Q: What does GGA-PBEsol give for Hf2ZrTiO8 (Pm) (-1.6% biaxial strain in the (001) plane)?
A: The electron effective mass is 3.43 m_e.

Q: What does GGA-PBE give for monoclinic ordered In₀.₅Ga₀.₅P (#8)?
A: The electron effective mass is 0.07 m_e.
Experimentally, In0.5Ga0.5P (alloy, F-43m) has an electron mass of 0.092 m_e (film, optically detected cyclotron resonance).

Task: estimate the r2SCAN meta-GGA result for cubic PbZrO₃ (lead(II) zirconate) (#221) (keeping the PbTiO₃ lattice).
Answer: electron effective mass 0.26 m_e

Task: estimate the GGA-PBEsol result for monoclinic ZrPb₂GeN₄ (#8) (under 20 GPa pressure).
Answer: electron effective mass 0.51 m_e